| Crystal | Symmetry | Case | Theory | Remark | Result | experiment |
|---|---|---|---|---|---|---|
| Bi3 O2 Sb1 Se4 | Cm, monoclinic | - | r2SCAN0+SOC | doubtful: it includes the strain energy of another functional's geometry | alloy formation enthalpy from the Cmc21 parent compounds Bi2OSe2 and Sb2OSe2 -21.71 meV atom⁻¹ | - |
| B2 Ga2 O7 Sr1 | R32, rhombohedral | - | r²SCAN | doubtful | directional harmonic mean hole mass ⟨1/mh*⟩⁻¹ 7.557 m0 | - |
| Ag1 B1 C4 N4 | P-43m, cubic | - | HSE06 | - | computed direct gap Eg,dir 6.091 eV | - |
| N1 O2 Pb1 Sb1 | Ima2, orthorhombic | - | MACE-MPA-0+D3(BJ) (machine-learned potential) | - | E_form -0.72 eV atom⁻¹ | - |
| C4 Nb1 Ta1 Ti2 | P4mm, tetragonal | - | r²SCAN | - | cell parameter a 3.119 angstrom; unit cell dimension c 8.807 angstrom; crystal density 8.092 g cm⁻³; mean nearest-neighbor separation 2.148 angstrom | - |
| Al1 Ga1 Se3 | R3c, rhombohedral | - | r²SCAN | without LO-TO splitting | highest optical phonon frequency at Γ 306 1/cm | - |
| I6 Mg1 Rb1 Sb1 | P312, trigonal | at 6 GPa | r²SCAN | - | (V − V0)/V0 -22.92 % | - |
| NbTiMo2 | F-43m | on the lattice of NbWMo2 | HSE06 | - | electronic density of states near the Fermi level (within about 0.2 eV) 0.918 states/eV per atom; mean Fermi velocity ⟨vF⟩ 6.194 10⁵ m/s | - |
| Co1 Fe1 Si1 Ti1 | F-43m, cubic | (001) plane strained biaxially by +1.5% | LAK | - | magnetization M 0.25 μB per atom | unstrained Co1 Fe1 Si1 Ti1 (F-43m): saturation moment per atom 0.3108 μB (magnetometry) |
| Al2 Ga1 O7 P1 | Cm, monoclinic | - | BEEF-vdW | - | bulk modulus B0 161 GPa | - |
| Al2Te2BrI | Cm | - | PET-OMat-S+D3(BJ) (machine-learned potential) | - | volume per atom 34.0 Å^3/atom | - |
| Cu1 Se2 Y1 | P2/m, monoclinic | - | PET-OMat-S (machine-learned potential) | without LO-TO splitting | highest optical phonon frequency at Γ 209 1/cm | - |
| Br3 Cs1 Pb1 | I4/mcm, tetragonal | - | HSE06 | - | computed direct gap Eg,dir 2.493 eV | - |
| B20 PtAl | - | - | PET-OMAD-S (machine-learned potential) | - | E_form -1.04 eV atom⁻¹ | formation enthalpy -47.95 kcal/mol (298 K) |
| Ga1 In1 S2 | C2/c, monoclinic | - | PBEsol | - | conduction-band effective mass 0.30 m0 | - |
| RbRhSe2 | R-3m | - | GW (G0W0@HSE06) | - | computed direct gap Eg,dir 2.223 eV | - |
| BaSr2La3N3O3 | Cm | - | vdW-DF2 | doubtful | directional harmonic mean hole mass ⟨1/mh*⟩⁻¹ 1.880 m0 | - |
| Br1 Fr6 I1 Se2 | P-6m2, hexagonal | (0001) plane strained biaxially by -2% | PBEsol | - | lowest optical-branch frequency at the BZ center (negative for an imaginary mode) -27.88 1/cm; mean electronic dielectric constant ε∞ 3.618; long-wavelength index of refraction (isotropic average) 1.902 | - |
| Cl2 Cs2 I2 Sn1 | I4/mmm, tetragonal | +1.6% (100) biaxial strain, out-of-plane dimension fixed | HISS+SOC | without LO-TO splitting | highest optical phonon frequency at Γ 113 1/cm | - |
| In5N2P2As | R3m | - | PET-OMat-S (machine-learned potential) | - | bulk modulus B0 68 GPa | - |
| Ag1 Au1 Cs2 S4 Ti1 | C222, orthorhombic | at 1 GPa | r²SCAN | - | computed direct gap Eg,dir 2.029 eV | - |
| Al2 In2 La1 | I4/mmm, tetragonal | - | PBEsol+SOC | - | computed electronic band gap 0.00 eV | - |
| Hf2 La2 O7 | C2/m, monoclinic | - | PBEsol | without LO-TO splitting | highest optical phonon frequency at Γ 799 1/cm | Hf2 La2 O7 (pyrochlore, Fd-3m): highest zone-centre phonon 755 cm⁻¹ (powder, highest Raman-active mode, F2g, Raman spectroscopy) |
| Fe1 In2 | Fmmm, orthorhombic | - | r²SCAN | not the ground state | longitudinal wave speed cL in a polycrystal 3.436 km/s; transverse elastic wave velocity in the polycrystal 1.779 km/s; θD from elastic constants 219.2 K | - |
| Al1 B8 Mg2 Ta1 | P6/mmm, hexagonal | - | AM05 | - | E_form -0.32 eV atom⁻¹ | - |
| Ag4 In1 O8 Y3 | R-3m, rhombohedral | - | r²SCAN | doubtful | directional harmonic mean hole mass ⟨1/mh*⟩⁻¹ 3.218 m0 | - |
| La1 Mo1 N3 | Pmc21, orthorhombic | - | LDA | doubtful: it relaxed to a cell whose proportions differ from the given one's by over 8% | volume per atom 12.5 Å^3/atom | - |
| As2 Ba1 Mg2 O8 | R-3, rhombohedral | - | LDA | - | directional harmonic mean hole mass ⟨1/mh*⟩⁻¹ 1.871 m0 | - |
| Br6 Cd1 Sn2 | C2/m, monoclinic | - | SCAN+rVV10 | - | volume per atom 30.1 Å^3/atom | - |
| B2 Co1 Ir2 Sc1 | Cccm, orthorhombic | (010) plane strained biaxially by -1% | r²SCAN | - | longest Sc bond length in the first coordination shell 3.063 angstrom; ε⊥ (normal to the (010) plane) 0.813 % | - |
| In3GaP3As | Cm | +2.4% biaxial strain in the (001) plane, other dimensions held | DSH | - | computed direct gap Eg,dir 0.875 eV | - |
| RuRh2Ga3 | P4/mmm | - | PET-OMat-S (machine-learned potential) | - | volume per atom 13.9 Å^3/atom | - |